First-principles data

When rutile hafnia (P42/mnm) is calculated with LAK, the calculated bandgap is 4.60 eV. Experimentally, HfO2 (amorphous) has a band gap of 5.7 eV (electron energy loss spectroscopy).
We ran TPSS on Ni2AgCuAl2 (Amm2) (+2.4% biaxial strain in the (001) plane) and found that its calculated bandgap is 0.00 eV.
We ran DFT (PBEsol) on cotunnite (lead(II) chloride) (Pnma) and found that its calculated bandgap is 3.70 eV. In the lab, it shows a band gap of 4.88 eV (orthorhombic, 298 K).
We ran PBEsol0 on SbPbPO6 (P312) (on the lattice of SbPbAsO6) and found that its calculated bandgap is 3.89 eV.
When RuTaO4 (Cmmm) is calculated with HSE03, the calculated bandgap is 0.00 eV.
When TiSn3S7Se (P3m1) (-2.4% uniaxial strain along [1-100]) is calculated with HSE06 hybrid DFT, the calculated bandgap is 0.52 eV.
We ran PBE+SOC on NbWGe2Si2 (Cm) (+2% biaxial strain in the (001) plane) and found that its calculated bandgap is 0.00 eV.
We ran DFT (PBE) on rock-salt ScSe (Fm-3m) (+2.4% uniaxial strain along [111], other dimensions held) and found that its calculated bandgap is 0.00 eV.
When a 2D slab of CrMoO6 is calculated with HSEsol (remark: doubtful: the run may have ended in a false, metastable or unconverged electronic or spin state), the calculated bandgap is 2.17 eV.
When ordered Sn0.2Si0.8C (P3m1) is calculated with RPBE, the calculated bandgap is 0.96 eV.
When zinc(II) oxide (ZnO) (F-43m) (+1% biaxial strain in the (111) plane) is calculated with HSE06@PBE, the calculated bandgap is 2.29 eV. When unstrained ZnO (zinc blende, F-43m) is measured, the band gap is 3.27 eV.
We ran HSE06 hybrid DFT on a 2D slab of YInTe2Cl2 (+4.8% biaxial strain in its plane) and found that its calculated bandgap is 2.70 eV.
We ran revPBE on Ba2ZrTiO6 (P4/mmm) and found that its calculated bandgap is 1.76 eV. In experiments on Ba2ZrTiO6 (alloy, Pm-3m), the band gap is 3.3 eV (diffuse reflectance).
We ran PBE0@PBE on LiNbO3-type magnesium metastannate (-3% uniaxial strain along [0001], other dimensions held) and found that its calculated bandgap is 4.93 eV. In experiments on MgSnO3 (phase not stated), the optical gap is 3.38 eV (film, direct allowed, spray-deposited from 1:1 Mg:Sn solution, annealed at 500 C, Tauc plot).
We ran HSE06@PBE on BAlAsBi (R3m) (on the lattice of BAlAsSb) and found that its calculated bandgap is 0.95 eV.
We ran DFT (PBE) on GaAlN2 (R-3m) (at 12 GPa) and found that its calculated bandgap is 2.73 eV.
We ran DFT (PBEsol) on CoRu2Cu (P-6m2) and found that its calculated bandgap is 0.00 eV.
We ran DFT (PBEsol) on Ga4AlP5 (Imm2) (-1.5% biaxial strain in the (010) plane) and found that its calculated bandgap is 1.30 eV.
When a 2D slab of MoSSe is calculated with GFN1-xTB (tight binding), the calculated bandgap is 1.30 eV.
When Hf3TiS8 (P-4m2) is calculated with GW (G₀W₀@PBE), the calculated bandgap is 1.06 eV.
When SnPbO2 (P4mm) (-4.5% biaxial strain in the (001) plane) is calculated with HSE06 hybrid DFT, the calculated bandgap is 0.50 eV.
When a sheet of Mo2S3Se is calculated with DFT-LDA, the calculated bandgap is 1.72 eV.
When GaBNP (P-6m2) is calculated with HSE06@PBE, the calculated bandgap is 1.33 eV.
When BaPbZr2O6 (P4/mmm) is calculated with HSE06 hybrid DFT, the calculated bandgap is 4.65 eV.
We ran DFT (PBEsol) on ordered AlAs0.5Sb0.5 (R3m) and found that its calculated bandgap is 0.31 eV.
We ran HSE06@PBE on altaite (lead(II) telluride) (at 1 GPa) and found that its calculated bandgap is 0.94 eV. Experiment gives PbTe (cubic, Fm-3m) at ambient pressure a band gap of 0.31 eV (298 K).
We ran HSE06@PBE on strontium aluminum niobate (Sr2AlNbO6) (P4/mmm) and found that its calculated bandgap is 2.51 eV.
When lithium tellurite (Li2TeO3) (Cc) is calculated with HSE06@PBE, the calculated bandgap is 3.83 eV.
We ran HSE06 hybrid DFT on titania (TiO2) (Pbcn) (on the lattice of SnO2) and found that its calculated bandgap is 3.61 eV. In the lab, TiO2 (Pbcn) shows a band gap of 3.18 eV (powder, nanostructure, valence-loss EELS and UV-VIS diffuse reflectance).
We ran DFT (PBEsol) on NaScTe2 (I4/mcm) (on the lattice of NaAlTe2) and found that its calculated bandgap is 0.77 eV. Experiment gives unstrained NaScTe2 (R-3m) a band gap of 1.2 eV (powder, optical absorption).
When TiMoSe2Te2 (P-6m2) (+1.6% biaxial strain in the (0001) plane) is calculated with vdW-DF, the calculated bandgap is 0.00 eV.
We ran DFT (PBE) on zirconium orthosilicate (ZrSiO4) (Cmmm) and found that its calculated bandgap is 1.34 eV. As measured, ZrSiO4 (phase not stated) has a band gap of 6.5 eV.